First-principles data

Calculations on the nickel beryllium phosphide NiBeP in F-43m, No. 216 with r2SCAN yield a density of 4.87 g/cm³, an energy above competing phases of 9 meV/atom, a cohesive energy of 4.38 eV/atom and a states at Fermi level of 0.32 per eV per atom. With DD-r2SCANH with spin-orbit coupling, we obtain for Al3Ga5GeO14 in Cm, No. 8 a calculated band gap of 6.39 eV. Calculations on LiPd2ScSe2 in I-42d with r2SCAN yield a volume of 18.7 Å³ per atom. With r2SCAN, we obtain for the (11-26) surface of ThLaB4C2 in R-3m, No. 166 a surface energy of 1.54 J/m². With HSE06, we obtain for RaSi2O5 in Pnma, No. 62 a net moment of 0.00 μB per atom. With r2SCAN, we obtain for LiTlBa2Mg4W2O24P4 in C2, No. 5 a density of 5.09 g/cm³, an energy above competing phases of 48 meV/atom and a cohesive energy of 5.59 eV/atom. Calculations on the potassium bismuth telluride KBiTe2 in R-3m, No. 166 with r2SCAN+rVV10 yield a calculated least direct gap of 1.65 eV. With r2SCAN+rVV10, we obtain for pyrochlore Ru2Ca2O7 a shear modulus of 96 GPa and a Young's modulus of 243 GPa. With r2SCAN, we obtain for the silver copper indium selenide AgCuIn2Se4 in I-4, No. 82 a shear modulus of 18 GPa and a Young's modulus of 49 GPa. Calculations on the mercury aluminum sulfide HgAl2S4 in Pc, No. 7 with r2SCAN+rVV10 yield a volume of 22.3 Å³ per atom. Experimentally, HgAl2S4 (I-4) has a volume of 22.07 Å³/atom (diffraction). Calculations on Ti5C3O2 in C2/m, No. 12 with r2SCAN yield a density of 5.13 g/cm³, an energy above competing phases of 38 meV/atom, a cohesive energy of 6.94 eV/atom and a states at Fermi level of 0.37 per eV per atom. Calculations on the rhodium platinum germanide Rh3Pt8Ge in P-3m1, No. 164 with r2SCAN yield a volume of 14.9 Å³ per atom. With r2SCAN+rVV10, we obtain for the (10-10) surface of lithium tin phosphide LiSnP in P63mc, No. 186 a work function of 3.97 eV. With r2SCAN, we obtain for Ni13Cu2Ge5 in P4/m an energy of formation of -0.21 eV per atom. Calculations on W3TeF16 in P1, No. 1 with r2SCAN+rVV10 yield a volume of 15.8 Å³ per atom. Calculations on the (001) surface of ordered Cs0.5Na0.5Si in I41/acd, No. 142 with band alignment in G0W0 (on r2SCAN's bands) yield an ionisation energy by G0W0 of 2.80 eV and an electron affinity by G0W0 at the most stable face of 0.98 eV. With r2SCAN+DMFT at 600 K with a fixed double counting, we obtain for C15b Ni5Zr (double counting: fixed, kelvin: 600, wavelength: 633) a paramagnet's gap in DMFT's optics of 0.0 eV, a reflectance at 633 nm by DMFT of 65 %, an absorption coefficient at 633 nm by DMFT of 81.9 per μm, a weight of the conductivity under 0.5 eV by DMFT, as a share of the bands' of 93 %, a solar absorptance of a metal's flat surface by DMFT of 37 % and a daylight transmittance of a metal's 10 nm film by DMFT of 25 %. As measured, Ni5Zr (AuBe5 type, F-43m) has a band gap of 0 eV (a metal, no gap). With HSE06, we obtain for the magnesium zinc oxide Mg4Zn3O7 in C2/m, No. 12 (remark: or more) a least vertical distance from the electrons' band to the next, near its edge, in HSE06 of 3 eV. With r2SCAN+D4, we obtain for the hafnium telluride Hf3Te2 in I4/mmm, No. 139 a shear modulus of 34 GPa and a Young's modulus of 83 GPa. With a fit to the RPA's screening (on r2SCAN's bands), we obtain for Hf2Dy2O7 pyrochlore an inverse range of the screening of 1.43 Å⁻¹. With r2SCAN, we obtain for intermetallic TiNi2Rh in P4/mmm, No. 123 a largest atomic moment of 0.42 μB, a magnetisation of 0.17 T, a size of the spin polarisation at Fermi level of 58 % and a lead of parallel spins over the best other order of 23 meV per magnetic atom. With r2SCAN, we obtain for intermetallic V2Ga5 in P4/mbm, No. 127 a volume of 15.4 Å³ per atom. Experimentally, V2Ga5 (P4/mbm) has a volume of 15.47 Å³/atom (diffraction). Calculations on MgCu2SiTeSe3 in Cm, No. 8 with HSE06 yield a calculated least direct gap of 1.82 eV and a calculated band gap with spin-orbit coupling of 1.73 eV. With r2SCAN, we obtain for Chevrel-phase Mo6SnSe8 a density of 6.89 g/cm³, an energy above competing phases of 28 meV/atom, a cohesive energy of 4.39 eV/atom and a states at Fermi level of 0.45 per eV per atom. Calculations on ordered Ni4Ga0.5Al0.5 in R-3m, No. 166 with r2SCAN yield a largest atomic moment of 0.84 μB, a magnetisation of 0.35 T, a size of the spin polarisation at Fermi level of 63 % and a lead of parallel spins over the best other order of 5.5 meV per magnetic atom. With r2SCAN, we obtain for MgAg2GeO4 in Pc, No. 7 a net moment of 0.00 μB per atom. Calculations on RbCuZrS3 in P21/m with HSE06 yield a calculated band gap of 1.33 eV. In experiments on RbCuZrS3 (Cmcm), the band gap is 1.44 eV (diffuse reflectance). With r2SCAN, we obtain for Mg2Ta5C6 in R-3m an energy of formation of -0.48 eV per atom. With r2SCAN, we obtain for the (131) surface of lanthanum nickel germanide LaNiGe2 in Cmcm, No. 63 (non-spin-polarized) a work function of 3.65 eV. With r2SCAN, we obtain for PrGaO3 in Pnma a density of 7.34 g/cm³ and an energy above competing phases of -11 meV/atom. Measurements on it find a density of 7.399 g/cm³ (perovskite, from unit-cell volume). With r2SCAN, we obtain for the (501) surface of Na in P42/mnm, No. 136 a surface energy of 0.24 J/m². Experiment gives Na (bcc, Im-3m) a mean surface energy of 0.273 J/m² (polycrystal, ultrasonic measurement). With r2SCAN+U, we obtain for MgMnGeO4 in Pnma an energy of formation of -2.33 eV per atom.